Computed values

Measurements on In (I4/mmm) find a volume of 26.02 Å³/atom (diffraction). In in Im-3m was studied in AM05, where its V/N equals 26 A^3/atom.
Measurements on unstrained Ag2 As2 Ba1 (I4/mmm) find a volume of 23.02 Å³/atom (295 K, diffraction). Ag2 As2 Ba1 in I4/mmm (+3% uniaxial strain along [100]) was studied in PET-MAD-S 1.6 (machine-learned potential), where its V/N equals 24 A^3/atom.
Al1 As2 Ga2 P1 in C2 was studied in MACE-MPA-0 (machine-learned potential), where its V/N equals 23 A^3/atom.
Experimentally, unstrained BaTiO3 (P63/mmc) has a volume of 13.21 Å³/atom (296 K, diffraction). hexagonal BaTiO3 in P63/mmc (-1% uniaxial strain along [0001]) was studied in rigid-ion Morse (force field), where its V/N equals 13 A^3/atom.
Within DFT-PBEsol, Hf2 O8 Si1 Zr1 in I-42m is found to have a V/N of 10 A^3/atom.
As measured, unstrained GeS2 (I-42d) has a volume of 22.88 Å³/atom (diffraction). GeS2 in P42/nmc (-1.5% biaxial strain in the (001) plane) was studied in DFT (LDA), where its V/N equals 21 A^3/atom.
Pt1 S4 V1 in P2/m was studied in rev-vdW-DF2, where its V/N equals 18 A^3/atom.
Experimentally, Si3N4 (P63/m) at ambient pressure has a volume of 10.39 Å³/atom (200 K, diffraction). willemite-II Si3N4 in I-43d (at 20 GPa) was studied in PET-MAD-S 1.6 (machine-learned potential), where its V/N equals 9 A^3/atom.
As measured, Ca4Sb2O (I4/mmm) has a volume of 25.53 Å³/atom (diffraction). Within PET-OMat-S (machine-learned potential), anti-Ruddlesden-Popper Ca4Sb2O in I4/mmm is found to have a V/N of 26 A^3/atom.
Within DFT-PBE, Al1 In1 P1 Sb1 in P3m1 (-1.6% biaxial strain in the (10-10) plane) is found to have a V/N of 27 A^3/atom.
Within DFT-PBEsol, Ga1 In3 Se2 Te2 in C2 (+2.25% biaxial strain in the (010) plane) is found to have a V/N of 29 A^3/atom.
Within DFT-PBE, Ba2 O6 Sn1 Ti1 in Fm-3m is found to have a V/N of 14 A^3/atom.
SnGe2SiO8 in Immm (+4.5% uniaxial strain along [001]) was studied in SevenNet-0 (machine-learned potential), where its V/N equals 10 A^3/atom.
Experiment gives unstrained GaN (P63mc) a volume of 11.52 Å³/atom (diffraction). wurtzite gallium mononitride (+1.5% uniaxial strain along [11-20]) was studied in RPBE, where its V/N equals 12 A^3/atom.
In experiments on ZrC (Fm-3m), the volume is 12.98 Å³/atom (298 K, diffraction). ZrC in P63/mmc was studied in PET-MAD-S 1.6 (machine-learned potential), where its V/N equals 13 A^3/atom.
In the lab, Pb2 Pd1 (I4/mcm) at ambient pressure shows a volume of 22.95 Å³/atom (diffraction). Within DFT-PBEsol, Pb2 Pd1 in I4/mcm (at 0.5 GPa) is found to have a V/N of 23 A^3/atom.